First-principles data

* Fe3CoPd8 in P2/m: DFT (LDA) computed VBM–CBM gap 0.0 eV
* Mg4HfTiS8 in P2221: MACE-MPA-0+D3(BJ) (machine-learned potential) enthalpy of formation -1.5 eV/atom
* barium strontium titanium oxide (BaSr2Ti3O9) in P-3m1, +1.5% isotropic strain within the (0001) plane: SevenNet-l3i5 (machine-learned potential) strain energy Es 5.823 meV/atom, avg. in-plane stress (+ = tension) 4.865 GPa
* magnesium cadmium zinc oxide (MgCdZnO3) in Imm2, -3% axial strain in the [100] direction: DFT-PBE lattice parameter a 3.272 Å, unit-cell edge length b 3.367 Å, c 14.79 Å, ρ_calc 5.098 g cm⁻³, average nearest-neighbor distance 2.033 Å, minimum first-shell distance around O 1.983 Å
* Ti2VS4Se2 in P3m1, -3% isotropic strain within the (0001) plane: DFT (LDA) net spin moment 0.0 μB per atom
* MgZnO2 in P-4m2, -1.6% biaxial strain in the (110) plane: WC hole conductivity effective mass (directional harmonic mean) 0.730 mₑ
* rutile NbO2 in P42/mnm, at 8 GPa: DFT-PBE computed VBM–CBM gap 0.0 eV; vs expt.: NbO2 (I41/a) at ambient pressure: band gap 0.88 eV
* InHF2 in P4/mmm, -2.4% isotropic strain within the (001) plane: DFT-PBE effective mass of electrons 0.30 mₑ
* magnesium yttrium arsenide (Mg3Y2As4) in P-43m: MACE-MPA-0 (machine-learned potential) bulk elastic modulus 51 GPa
* strontium lead titanium oxide (SrPbTi2O6) in I-42m: SevenNet-0 (machine-learned potential) mean atomic volume 12 Å³ per atom
* cadmium mercury zinc selenide (CdHg4ZnSe6) in Cm: DFT-PBEsol min. optical phonon freq. at Γ (imag. as negative) 22.89 cm⁻¹
* aluminum selenide (AlSe), ultrathin sheet, with the lattice vectors of GaSe: PBE0@PBE electron affinity χ 3.3 eV
* intermetallic PtAgCu2 in C2/m: SevenNet-0 (machine-learned potential) (remark: without LO-TO splitting) ω_max(Γ) 218 cm⁻¹
* copper indium selenide (CuIn5Se8) in P-42m, -1% isotropic strain within the (001) plane: DFT-PBEsol strain energy Es 1.018 meV/atom, avg. in-plane stress (+ = tension) -0.498 GPa
* CuBiSCl2 in Cmcm, -3% axial strain in the [010] direction: DFT-PBEsol (remark: doubtful: it relaxed to a cell whose proportions differ from the given one's by over 8%) mean atomic volume 21 Å³ per atom; vs expt.: unstrained CuBiSCl2 (Cmcm): volume 21.81 Å³/atom (diffraction)
* ordered AlP0.5Sb0.5 in P3m1, with the lattice vectors of Al2AsSb: DFT-HSE06 computed VBM–CBM gap 0.7 eV
* hafnium niobium oxide (Hf3Nb2O10) in I4/mmm, +1.2% isotropic strain within the (001) plane: DFT-PBEsol mean atomic volume 11 Å³ per atom
* perovskite SrBiO3: DFT-r2SCAN effective mass of electrons 0.37 mₑ
* defect chalcopyrite CdAl2Se4 in I-4: TASK computed VBM–CBM gap 3.7 eV; vs expt.: band gap 3.08 eV (13 K, optical energy gap)
* ordered Ta0.5Nb0.5P in Imm2, -0.5% isotropic strain within the (010) plane: DFT (LDA) mean atomic volume 15 Å³ per atom
* chromium aluminum nitride (CrAl2N3) in Pmmn: WC (remark: not the ground state) computed VBM–CBM gap 0.0 eV
* AgTaO3 in Pm-3m, -3% biaxial strain in the (001) plane, other dimensions held: DFT-PBE (remark: doubtful) hole conductivity effective mass (directional harmonic mean) 0.859 mₑ
* potassium molybdenum chloride (K3Mo2Cl9) in P63/mmc, +3.6% isotropic strain within the (0001) plane: MACE-MPA-0+D3(BJ) (machine-learned potential) strain energy Es 7.126 meV/atom, avg. in-plane stress (+ = tension) 1.091 GPa
* Ba5Ge3H in I4/mcm: PET-OMAD-S (machine-learned potential) (remark: without LO-TO splitting) ω_max(Γ) 705 cm⁻¹
* intermetallic FeCu4 in R-3m: MACE-MPA-0 (machine-learned potential) mean atomic volume 12 Å³ per atom
* platinum nickel germanide (PtNiGe3) in P3m1: DFT-PBEsol near-Fermi-level density of states (DOS, window half-width ≈ 0.2 eV) 0.483 states/eV per atom, Drude ħω_p (rms average over x, y and z) 6.519 eV, in-plane Drude plasma frequency 6.777 eV, Drude plasma energy ħω_p along the c axis 5.970 eV, mean ρ0 × λ over crystal directions 8.878 10⁻¹⁶ Ω m², basal-plane resistivity scaling figure of merit (ρ0λ) 8.249 10⁻¹⁶ Ω m²
* TiW2Si2C5 in R3m: optB86b-vdW near-Fermi-level density of states (DOS, window half-width ≈ 0.2 eV) 0.425 states/eV per atom
* vanadium selenide (VSe2), ultrathin sheet, with the lattice vectors of NbSe2: DFT-PBE computed VBM–CBM gap 0.0 eV
* molybdenum cobalt silicide (MoCoSi) in P-62m, -0.75% axial strain in the [11-20] direction: DFT-PBE near-Fermi-level density of states (DOS, window half-width ≈ 0.2 eV) 1.129 states/eV per atom, strain energy Es 0.663 meV/atom, σ_uniaxial (tensile > 0) -2.056 GPa
* PtCrO2 in C2/m: DFT-PBE computed VBM–CBM gap 0.0 eV
* Mo4S5SeTe2 in P3m1, -4.5% biaxial strain in the (0001) plane, other dimensions held: rev-vdW-DF2 strain energy Es 66.90 meV/atom, avg. in-plane stress (+ = tension) -12.95 GPa
* intermetallic Al2AgCu in P-6m2: DFT-PBE mean atomic volume 15 Å³ per atom